First-principles data

Crystal & Space group & System & Theory & Volume [Å³ per atom] & measured \\
\hline
MgHf2Ti & P4/mmm & - & PET-MAD-S 1.6 (machine-learned potential) & 21 & - \\
MnAlSn & Pnma, No. 62 & -0.8% equibiaxial strain in (001) & HSE06 & 15 & - \\
Ruddlesden-Popper dibarium stannate & - & - & HSE06 & 16 & volume 16.17 Å³/atom (diffraction) \\
LaPdZnGe$_{2}$ & I$\bar{4}$m2, No. 119 & - & BEEF-vdW & 20 & - \\
BiYF6 & Fm-3m & - & optB88-vdW & 23 & - \\
MgRuNi$_{2}$C & P4/mmm, No. 123 & - & PBEsol & 11 & - \\
zinc telluride & R3m, No. 160 & - & MACE-MPA-0 (machine-learned potential) & 30 & ZnTe (F-43m): volume 28.08 Å³/atom (diffraction) \\
Pt$_{2}$RhCu$_{3}$ & P4/mmm, No. 123 & - & PBEsol & 13 & - \\
hafnium(IV) silicate & I4$_{1}$/amd, No. 141 & +1% [001] uniaxial strain & r²SCAN & 11 & unstrained HfSiO4 (I41/amd): volume 10.73 Å³/atom (diffraction) \\
Zn$_{3}$Se$_{2}$Te & P3m1, No. 156 & - & HSE06 & 25 & - \\
calcium metaborate & Cccm, No. 66 & - & r²SCAN & 10 & CaB2O4 (Pccn): volume 10.35 Å³/atom (diffraction) \\
Sr2IrNi2 & Immm & - & PET-OMat-S (machine-learned potential) & 21 & - \\